1. ordered K0.5Li0.5NbO3 in R3m: DFT (r2SCAN) volume 15.6 Å³ per atom
2. GaVCGe in P3m1: DFT (PBEsol) (remark: doubtful) volume 15.1 Å³ per atom
3. Cl2I2NaSb in P3m1: PBE+D3(BJ) volume 30.7 Å³ per atom
4. ditantalum nitride in I4_1/amd: DFT (LDA) volume 12.8 Å³ per atom
5. ordered Sn0.5Ge0.5 in I-4m2, under uniaxial strain of +3.6% in the [110] direction: PET-OMAD-S (machine-learned potential) volume 22.9 Å³ per atom
6. BaPbSn2O6 in Imm2: DFT (PBEsol) volume 13.9 Å³ per atom
7. ZrSi4GeN8 in I-4: MACE-MPA-0 (machine-learned potential) volume 11.1 Å³ per atom
8. TiZrS4 in P-6m2: PBE+D3(BJ) volume 19.9 Å³ per atom
9. Al5Cu2NiRh2 in C2/m: DFT (PBEsol) volume 13.7 Å³ per atom
10. AuCo3 in Pm-3m, under uniaxial strain of +3% in the [111] direction: DFT (PBEsol) volume 12.3 Å³ per atom
11. ordered CdS0.5Se0.5 in P-4m2, under uniaxial strain of +2% in the [100] direction: PBEsol+D3 volume 26.2 Å³ per atom
12. Zr3Si3N8 in P-6: PET-OMAD-S (machine-learned potential) volume 13.5 Å³ per atom
13. Cd6Se5Te in R3, under uniaxial strain of +1% in the [0001] direction: bond-order (force field) volume 28.6 Å³ per atom
14. SnPbSi6 in R3m: DFT (LDA) volume 23.4 Å³ per atom
15. triiron tetraselenide in C2/m, ε_biax = +0.8% in the (010) plane: CHGNet 0.3.0 (machine-learned potential) volume 16.9 Å³ per atom [lab value: unstrained Fe3Se4 (C2/m): volume = 17.70 Å³/atom (diffraction)]
16. Cu2Ga in I4/mmm: DFT (PBEsol) volume 12.5 Å³ per atom
17. B5InN4P2 in Amm2, 4.5 GPa: GFN1-xTB (tight binding) (remark: doubtful: it relaxed to a cell whose proportions differ from the given one's by over 8%) volume 10.8 Å³ per atom
18. BiFeO3 in Pm-3m: DFT (PBE) volume 11.5 Å³ per atom [lab value: BiFeO3 (R3c): volume = 12.47 Å³/atom (295 K, diffraction)]
19. BInN2 in P3m1: LAK volume 10.9 Å³ per atom
20. ordered NaTa0.5Nb0.5O3 in R3, ε_biax = +1.5% in the (0001) plane: DFT (r2SCAN) volume 13.1 Å³ per atom
21. Cu2TlTe2 in I4/mmm, +1% biaxial strain in the (001) plane: DFT (PBE) volume 25.8 Å³ per atom
22. BCFe in P6_3mc: PET-OMat-S (machine-learned potential) volume 7.8 Å³ per atom
23. N2OSiTi in Cc, under uniaxial strain of -0.5% in the [001] direction: DFT (PBEsol) volume 14.1 Å³ per atom
24. Mo2Nb2CN3 in I4/mmm, at 10 GPa: MACE-MPA-0 (machine-learned potential) volume 10.5 Å³ per atom
25. Cd3STe2 in Cm, ε_biax = +1.2% in the (001) plane: Stillinger-Weber (force field) volume 31.2 Å³ per atom
26. BaCuO2 in Cmcm: DFT (PBEsol) volume 16.1 Å³ per atom
27. SSeSn in P3m1, ε_biax = +0.8% in the (0001) plane: PBE+D3(BJ) volume 24.3 Å³ per atom
28. AgCr2K3O8 in P-3m1: MACE-MPA-0 (machine-learned potential) volume 17.1 Å³ per atom
29. L11 CoPt in R-3m: DFT (PBEsol) volume 13.1 Å³ per atom [lab value: CoPt (P4/mmm): volume = 13.34 Å³/atom (diffraction)]
30. ErPt5 in P6/mmm: DFT (PBEsol) volume 17.7 Å³ per atom
31. SnGe2S3 in Cm: DFT (PBE) (remark: doubtful: it relaxed to a cell whose proportions differ from the given one's by over 8%) volume 22.5 Å³ per atom
32. Al3AsSb2 in Imm2, -2% biaxial strain in the (001) plane: DFT (PBE) volume 27.3 Å³ per atom